DFT results

Within PBEsol, TaRhCo2 (space group P4/mmm, tetragonal) is found to have a unit cell dimension a of 3.704 Å, a c lattice constant of 3.648 Å, a density of 13.33 g cm⁻³ and an average nearest-neighbor distance of 2.599 Å. Zr2N2S (space group P-3m1, trigonal) (under 2 GPa pressure) was studied in PBEsol, where its unit cell dimension a equals 3.583 Å, its c lattice constant equals 6.340 Å, its density equals 5.715 g cm⁻³, its average nearest-neighbor distance equals 2.250 Å, its shortest Zr–neighbor distance in the first coordination shell equals 2.116 Å and its largest Zr–ligand distance in the first coordination shell equals 2.164 Å. When Zr2N2S (P-3m1) at ambient pressure is measured, a = 3.605, c = 6.421 Å (powder, diffraction). Within r2SCAN, half-Heusler LiAlSi (under 7.5 GPa pressure) is found to have a unit cell dimension a of 5.728 Å, a density of 2.191 g cm⁻³, an average nearest-neighbor distance of 2.480 Å, a shortest Si–neighbor distance in the first coordination shell of 2.480 Å, a largest Si–ligand distance in the first coordination shell of 2.480 Å and a volumetric strain of -8.954 %. As measured, LiAlSi (F-43m) at ambient pressure has a = 5.93 Å (experimental value quoted from Pearson's Handbook). Within PBEsol, YAgO2 (space group P6_3/mmc, hexagonal) is found to have a unit cell dimension a of 3.488 Å, a c lattice constant of 12.25 Å, a density of 5.887 g cm⁻³ and an average nearest-neighbor distance of 2.090 Å. Within r2SCAN, beta-cristobalite SiO2 (space group I-42d, tetragonal) ((001) in-plane biaxial strain of +2.25%) is found to have a unit cell dimension a of 5.076 Å, a c lattice constant of 7.267 Å, a density of 2.131 g cm⁻³, an average nearest-neighbor distance of 1.612 Å, a shortest Si–neighbor distance in the first coordination shell of 1.612 Å and a largest Si–ligand distance in the first coordination shell of 1.612 Å. In the lab, unstrained SiO2 (amorphous, fused silica) shows a density of 2.21 g/cm³ (298 K). In the lab, unstrained SiO2 (β-cristobalite, I-42d) shows a = 5.07, c = 7.17 Å. rock-salt LaP (space group Fm-3m) was studied in PBEsol, where its unit cell dimension a equals 5.976 Å, its density equals 5.288 g cm⁻³, its average nearest-neighbor distance equals 2.988 Å and its mean nearest-neighbour (NN) distance of phosphorus for a coordination number of 6 equals 2.988 Å. In the lab, it shows a = 6.02 Å (cubic) and a density of 5.157 g/cm³ (X-ray). KCl was studied in PBEsol, where its unit cell dimension a equals 6.247 Å, its density equals 2.031 g cm⁻³, its average nearest-neighbor distance equals 3.124 Å, its shortest K–neighbor distance in the first coordination shell equals 3.124 Å and its largest K–ligand distance in the first coordination shell equals 3.124 Å. When it is measured, a = 6.29 Å (face-centered cubic, powder) and the density is 1.99 g/cm³ (sylvite, specific gravity). Ca2PI (space group R-3m, rhombohedral) was studied in PBEsol, where its unit cell dimension a equals 4.248 Å, its c lattice constant equals 21.99 Å, its density equals 3.451 g cm⁻³, its average nearest-neighbor distance equals 2.953 Å, its shortest Ca–neighbor distance in the first coordination shell equals 2.825 Å and its largest Ca–ligand distance in the first coordination shell equals 2.825 Å. Experiment gives it a = 4.31, c = 22.19 Å (diffraction). Within PBEsol, LaCuSi (space group P6_3/mmc, hexagonal) is found to have a unit cell dimension a of 4.179 Å, a c lattice constant of 8.218 Å, a density of 6.160 g cm⁻³ and an average nearest-neighbor distance of 2.665 Å. In the lab, it shows a = 4.265, c = 8.154 Å (diffraction). fcc LaH3 was studied in r2SCAN, where its unit cell dimension a equals 5.572 Å, its density equals 5.448 g cm⁻³ and its average nearest-neighbor distance equals 2.413 Å. Experimentally, it has a = 5.604 Å (cubic, 298 K, extrapolated from high temperature data) and a density of 5.28 g/cm³ (fcc). antifluorite Na2Se (space group Fm-3m, cubic) (under 2 GPa pressure) was studied in PBEsol, where its unit cell dimension a equals 6.610 Å, its density equals 2.874 g cm⁻³, its average nearest-neighbor distance equals 2.862 Å, its shortest Na–neighbor distance in the first coordination shell equals 2.862 Å, its largest Na–ligand distance in the first coordination shell equals 2.862 Å and its volumetric strain equals -6.518 %. In experiments on Na2Se (C1, Fm-3m) at ambient pressure, a = 6.799 Å. In experiments on Na2Se (fluorite, Fm-3m) at ambient pressure, the density is 2.61 g/cm³ (X-ray). lonsdaleite Si (uniaxially strained by +0.5% along [11-20]) was studied in r2SCAN, where its unit cell dimension a equals 3.831 Å, its c lattice constant equals 6.333 Å, its density equals 2.311 g cm⁻³, its average nearest-neighbor distance equals 2.351 Å, its shortest Si–neighbor distance in the first coordination shell equals 2.351 Å and its largest Si–ligand distance in the first coordination shell equals 2.370 Å. Measurements on unstrained Si (Fd-3m) find a density of 2.33 g/cm³ (bulk). Measurements on unstrained Si (δ-Si, α-La type, P63/mmc) find a = 3.8, c = 6.28 Å (decompressed from β-Si). ZrTa3C4 (space group Pmmm, orthorhombic) was studied in r2SCAN, where its unit cell dimension a equals 3.195 Å, its cell parameter along the b axis equals 4.516 Å, its c lattice constant equals 6.406 Å, its density equals 12.25 g cm⁻³ and its average nearest-neighbor distance equals 2.242 Å. CaCN2 (space group R-3m) (+0.8% biaxial strain in the (0001) plane) was studied in r2SCAN, where its unit cell dimension a equals 3.718 Å, its c lattice constant equals 14.77 Å, its density equals 2.257 g cm⁻³, its average nearest-neighbor distance equals 1.542 Å, its shortest Ca–neighbor distance in the first coordination shell equals 2.474 Å and its largest Ca–ligand distance in the first coordination shell equals 2.474 Å. When unstrained CaCN2 (F5_1 type, R-3m) is measured, a = 3.68, c = 14.88 Å. When unstrained CaCN2 (R-3m) is measured, the density is 2.29 g/cm³ (given as specific gravity). NaCl (under 6 GPa pressure) was studied in PBEsol, where its unit cell dimension a equals 5.309 Å, its density equals 2.594 g cm⁻³, its average nearest-neighbor distance equals 2.655 Å, its shortest Na–neighbor distance in the first coordination shell equals 2.655 Å, its largest Na–ligand distance in the first coordination shell equals 2.655 Å and its volumetric strain equals -14.28 %. Measurements on NaCl (Fm-3m) at ambient pressure find a = 5.64 Å. Measurements on NaCl (halite, Fm-3m) at ambient pressure find a density of 2.16 g/cm³ (298 K). Within PBEsol, 2H-SiC (under 5 GPa pressure) is found to have a unit cell dimension a of 3.054 Å, a c lattice constant of 5.010 Å, a density of 3.291 g cm⁻³, an average nearest-neighbor distance of 1.870 Å, a shortest Si–neighbor distance in the first coordination shell of 1.870 Å and a largest Si–ligand distance in the first coordination shell of 1.883 Å. As measured, SiC (2H wurtzite, P63mc) at ambient pressure has a density of 3.2 g/cm³ (single crystal, X-ray density, X-ray diffraction). As measured, SiC (2H, P63mc) at ambient pressure has a = 3.08 Å (approximate value).